Formula	Theory	Lattice constant a [angstrom]	Unit-cell edge length c [angstrom]	ρ$_{calc}$ [g cm⁻³]	Mean nearest-neighbor separation [angstrom]	Shortest interatomic distance d$_{min}$ [angstrom]	observed
fct iron platinum	GGA-PBEsol	2.684	3.717	15.55	2.657	2.657	a = 2.724, c = 3.72 Å (diffraction); FePt (tetraferroplatinum, tetragonal, P4/mmm): density 15.16 g/cm³